DFT results

Calculations on Ru4PbSi3 (R3) with BLYP yield a formation energy from the elements of 0.0 eV/atom.
With r²SCAN+rVV10, we obtain for ordered HfS1.25Te0.75 (Pm) (remark: doubtful: it includes the strain energy of another functional's geometry) a formation energy from the elements of -1.5 eV/atom.
With DFT (PBEsol), we obtain for BaSrZr2O6 (Pmm2) (+1.5% uniaxial strain along [001]) an atomic volume of 14 A^3/atom.
Calculations on Sc2InHf2N5 (R-3m) with SevenNet-l3i5 (machine-learned potential) yield an atomic volume of 13 A^3/atom.
Calculations on Mn2CoPt (P4/mmm) with DFT (PBEsol) yield an atomic volume of 13 A^3/atom.
Calculations on TaWSi2C4 (P3m1) (biaxially strained by -0.8% in the (0001) plane) with DFT (PBE) yield an electronic DOS in a window of about ±0.2 eV centered on the Fermi energy of 0.416 states/eV per atom, an E(ε) − E(0) of 2.047 meV/atom and an average of the two in-plane principal stresses (tension taken as positive) of -3.248 GPa.
In experiments on unstrained La2O3 (P-3m1), the highest zone-centre phonon is 408 cm⁻¹ (single crystal, Raman spectroscopy). Calculations on hexagonal La2O3 (P-3m1) (biaxially strained by -0.5% in the (0001) plane) with DFT (PBE) (remark: without LO-TO splitting) yield a highest optical phonon frequency at Γ of 427 cm^-1.
Calculations on Mo3ReS6Se2 (P3m1) with DFT (PBE) (remark: doubtful: it includes the strain energy of another functional's geometry) yield a formation energy from the elements of -0.7 eV/atom.